Calculated properties

HSE06 run on CaLa2ZrO6 (R3) finished: computed smallest direct gap = 6.206 eV
TPSS run on MgB2GeO6 (R-3) finished: computed smallest direct gap = 4.718 eV
LDA run on Ge4Se3Te, 2D slab finished: computed smallest direct gap = 0.810 eV
r2SCAN0 run on Ga2Al2BAs5 (R3m) finished: computed smallest direct gap = 1.713 eV
HSE06 run on Mg2HgZnS4 (I-42m), under +2.25% shear between [100] and [001] finished: computed smallest direct gap = 2.779 eV, hole effective mass m_h* harmonically averaged over directions = 0.504 m0, strain energy = 1.164 meV atom⁻¹, shearing stress = 0.731 GPa
HSE06+D3 run on C16H12S2 (P21) finished: computed smallest direct gap = 3.558 eV
HSE06 run on In2Al3As3P2 (Imm2) finished: computed smallest direct gap = 1.910 eV
GW (G₀W₀@PBEsol) run on GeSi7 (Cm), biaxial ε_∥ = +1.6%, (010) plane finished: computed smallest direct gap = 1.299 eV
HSE12 run on HfO2 (P4_2/nmc), +1.6% [110] uniaxial strain, lateral dimensions fixed finished: computed smallest direct gap = 6.832 eV [measured: unstrained HfO2 (monoclinic, P21/c): smallest direct gap = 5.61 eV (powder, 300 K, diffuse reflectance)]
GW (G₀W₀@r2SCAN) run on ZnHgSSe (P3m1), under biaxial strain of -4.5% in the (10-10) plane, other dimensions fixed finished: computed smallest direct gap = 1.416 eV
HSE12s run on Mg3S2Se (R3m) finished: computed smallest direct gap = 3.883 eV, hole effective mass m_h* harmonically averaged over directions = 0.690 m0
HLE17 run on AgInSe2 (P4_2/m), uniaxial strain ∥ [100]: +1% finished: computed smallest direct gap = 3.073 eV [measured: unstrained AgInSe2 (I-42d): band gap = 1.19 eV (optical transmission edge)]